{"compound": "Al₃WTiHf₂", "space_group": "P6mm", "method": "r²SCAN, Reuss's bound at 300 K", "r2SCAN Reuss-averaged bulk modulus at 300 K [GPa]": 142.2}
{"compound": "weberite Naples yellow", "space_group": "Ima2", "method": "r²SCAN, Reuss's bound at 300 K", "r2SCAN Reuss-averaged bulk modulus at 300 K [GPa]": 122.4}
{"compound": "CaRu2O6", "space_group": "P-31m", "method": "r²SCAN, Reuss's bound at 300 K", "r2SCAN Reuss-averaged bulk modulus at 300 K [GPa]": 93.8}
{"compound": "CdCaCs₂F₆", "space_group": "Fm-3m", "method": "r²SCAN, Reuss's bound at 300 K", "r2SCAN Reuss-averaged bulk modulus at 300 K [GPa]": 55.5}
{"compound": "zinc-blende AlAs", "space_group": "F-43m", "experiment": "bulk modulus = 77 GPa (zincblende)", "method": "r²SCAN, Reuss's bound at 300 K", "r2SCAN Reuss-averaged bulk modulus at 300 K [GPa]": 74.3}
{"compound": "Sn₂ZrO₆", "space_group": "Cmmm", "method": "r²SCAN, Reuss's bound at 300 K", "r2SCAN Reuss-averaged bulk modulus at 300 K [GPa]": 198.7}
{"compound": "CoTmC₂", "space_group": "Amm2", "method": "r²SCAN, Reuss's bound at 300 K", "r2SCAN Reuss-averaged bulk modulus at 300 K [GPa]": 171.1}
{"compound": "Ta₆Mg₃O₁₁", "space_group": "P-3m1", "method": "r²SCAN, Reuss's bound at 300 K", "r2SCAN Reuss-averaged bulk modulus at 300 K [GPa]": 197.7}
{"compound": "zircon-type yttrium arsenate", "space_group": "I4₁/amd", "experiment": "bulk modulus = 142 GPa (zircon, powder, 300 K, high-pressure XRD)", "method": "r²SCAN, Reuss's bound at 300 K", "r2SCAN Reuss-averaged bulk modulus at 300 K [GPa]": 131.5}
{"compound": "IrO₂ (iridium dioxide)", "space_group": "Pa-3", "method": "r²SCAN, Reuss's bound at 300 K", "r2SCAN Reuss-averaged bulk modulus at 300 K [GPa]": 311.1}
{"compound": "HfTa3O6", "space_group": "R-3", "method": "r²SCAN, Reuss's bound at 300 K", "r2SCAN Reuss-averaged bulk modulus at 300 K [GPa]": 154.5}
{"compound": "BaB2C16", "space_group": "Cmmm", "method": "r²SCAN, Reuss's bound at 300 K", "r2SCAN Reuss-averaged bulk modulus at 300 K [GPa]": 48.3}